Simulation summary

Q: What does r2SCAN+rVV10 give for the (11-20) surface plane of CuSc2AsS2 in R3m?
A: The surface energy σ is 1.11 J m-2.

Q: What does r2SCAN meta-GGA give for the (10-11) surface plane of Mg6Zn7InTe7Se7 in R3 (remark: may be polar)?
A: The surface energy σ is 0.49 J m-2.

Q: What does r2SCAN+rVV10 give for zirconium diiodide in P63/mmc?
A: The ρ is 6.20 g/cm³ and the cohesion energy is 3.99 eV/atom.

Task: estimate the r2SCAN+rVV10 result for potassium indium telluride (KInTe2) in P-4m2.
Answer: atomic volume 42.6 A^3/atom
Experiment gives KInTe2 (I4/mcm) a volume of 33.53 Å³/atom (diffraction).